Computed values

| compound | space group | system | theory | remark | result | observed |
|---|---|---|---|---|---|---|
| Ni₂InSb | P2₁ | external pressure of 4 GPa | MACE-MPA-0 (machine-learned potential) | - | volume 16 A^3/atom | - |
| GeSi₇ | R3m | - | DFT (PBEsol) | - | calculated minimum direct energy gap 1.256 eV | - |
| Ba₂LuCr₃O₈ | P4/mmm | - | r2SCAN meta-GGA | - | net magnetic moment μ 0.0 Bohr magnetons per atom | - |
| HfTi₃CN₃ | Amm2 | - | PET-OMat-S (machine-learned potential) | - | volume 10 A^3/atom | - |
| Co₄HfTaGe₄ | Cmmm | - | r2SCAN meta-GGA | - | calculated energy band gap 0.0 eV | - |
| NbMoS4 | P-3m1 | +1.6% biaxial strain in the (0001) plane | PBE+D3(BJ) | - | calculated energy band gap 0.0 eV | - |
| Al₃P₂As | P3m1 | -2.4% equibiaxial strain in (0001) | GW (G₀W₀@LDA) | - | calculated energy band gap 1.6 eV | - |
| HfSn3Se6S2 | - | sheet | DFT (PBE) | - | electron affinity χ 5.7 eV | - |
| Ga5AlP6 | Pm | +3% biaxial strain in the (001) plane, other dimensions held | DFT (PBEsol) | - | calculated energy band gap 1.1 eV | - |
| In2AlGaO6 | R3 | -2% biaxial strain in the (0001) plane | SevenNet-0 (machine-learned potential) | - | E_strained − E_unstrained 10.31 meV/atom; average in-plane stress (tensile positive) -7.591 GPa | - |
| scandium(III) oxide | R3̄ | - | r2SCAN meta-GGA | - | E_f -3.8 eV/atom | Sc2O3 (cubic, Ia-3): formation enthalpy -1909 kJ/mol |
| Sn4SiGe3 | P3m1 | -1.5% biaxial strain in the (0001) plane | PET-MAD-S 1.6 (machine-learned potential) | - | volume 28 A^3/atom | - |
| lutetium(III) oxide | Ia3̄ | - | PBE0 | - | calculated energy band gap 6.1 eV | band gap 5.8 eV (cubic) |
| SnBi2Te4 | - | sheet | DFT (PBE) | - | electron affinity χ 4.4 eV | - |
| D019 Ti₃In | P6₃/mmc | - | r2SCAN meta-GGA | - | volume 18 A^3/atom | - |
| ScAuZr₂O₆ | I4̄2m | - | RPBE | doubtful: it includes the strain energy of another functional's geometry | E_f -2.4 eV/atom | - |
| SnSiO₄ | Cmmm | under uniaxial strain of -0.8% in the [100] direction | r2SCAN meta-GGA | - | volume 10 A^3/atom | - |
| mercuric selenide | F4̄3m | with the lattice vectors of HgS | DFT-LDA | - | elastic tensor component C44 -0.14 GPa | unstrained HgSe (F-43m): C44 22 GPa (at 300 K, by pulse-echo sound-velocity measurements) |
| natrotantite (Na₂Ta₄O₁₁) | - | - | r2SCAN meta-GGA | - | me* 1.74 m₀ | - |
| rock-salt PbSe | Fm-3m | at 1 GPa | DFT (PBEsol) | doubtful: the gap is so narrow that the bands may be inverted | me* 0.10 m₀ | PbSe (Fm-3m) at ambient pressure: electron mass 0.3 m_e (average weighted mass) |
| Ti2TaHfSi4 | Pmmm | - | SCAN | - | DOS near EF (about ±0.2 eV) 0.501 states/eV per atom | - |
| lanthanum orthoniobate | P4̄m2 | - | PW91 | doubtful: it includes the strain energy of another functional's geometry | E_f -2.8 eV/atom | - |
| AlHf₂TaO₈ | I4̄ | - | r2SCAN meta-GGA | - | calculated minimum direct energy gap 4.173 eV | - |
| Ag2FBr | P4/nmm | - | PBE+D3 | - | lowest optical phonon frequency at Γ (imaginary shown as negative) 16.95 1/cm | - |
| CdZn₆O₇ | Imm2 | (010)-plane biaxial strain: +2.4%, cell clamped out of plane | DFT (PBEsol) | doubtful: the gap is so narrow that the bands may be inverted | me* 0.07 m₀ | - |
| V6Co16GeSi6 | Fm-3m | - | DFT (PBE) | - | unit cell dimension a 10.99 angstrom | - |
| SnHfSiO₆ | P2 | under uniaxial strain of +3% in the [010] direction | HSE06@PBE | - | calculated minimum direct energy gap 5.305 eV | - |
| VNbO₄ | I4̄m2 | under uniaxial strain of -1.5% in the [001] direction | PET-OMat-S (machine-learned potential) | - | volume 13 A^3/atom | - |
| tungsten monophosphide | P6̄m2 | - | DFT (PBEsol) | - | (ρλ)_ab 11.88 10⁻¹⁶ Ω m²; out-of-plane (c-axis) ρλ product 8.145 10⁻¹⁶ Ω m² | - |
| barium hexafluorostannate | R3̄ | - | r2SCAN meta-GGA | - | calculated energy band gap 6.3 eV | - |
| tantalum(IV) selenide | - | atomically thin sheet | r2SCAN meta-GGA | - | DOS near EF (about ±0.2 eV) 0.772 states/eV per atom | - |
| Ge₄SSe₃ | Pm | - | rev-vdW-DF2 | - | volume 23 A^3/atom | - |